First-principles data

RbKFe2F6 in I422
functional: r2SCAN+U
average volume per atom: 14 Å³/atom

LiBe2O2F in No. 36
functional: HSE06
average volume per atom: 8 Å³/atom

UV2O6 in No. 162
functional: r2SCAN+U
average volume per atom: 11 Å³/atom

brezinaite (Cr3S4) in No. 12
functional: r2SCAN
average volume per atom: 17 Å³/atom
experimental value: volume 15.71 Å³/atom (diffraction)

LaPt3S4 in No. 223
functional: r2SCAN
average volume per atom: 19 Å³/atom

alpha-PbO2-type GeO2
functional: r2SCAN
average volume per atom: 9 Å³/atom
experimental value: GeO2 (P42/mnm): volume 9.23 Å³/atom (diffraction)

ZnTiF6 in No. 148
functional: r2SCAN
average volume per atom: 13 Å³/atom

Co3RhN in Pm-3m
functional: r2SCAN
average volume per atom: 11 Å³/atom

Pr2CdZn2 in No. 71
functional: PBE
average volume per atom: 25 Å³/atom

Li2EuSiO4 in No. 121
functional: r2SCAN
average volume per atom: 11 Å³/atom

Sc2VMoC4 in No. 187
functional: r2SCAN
average volume per atom: 11 Å³/atom

Cs2KCl in No. 166
functional: PBE
average volume per atom: 69 Å³/atom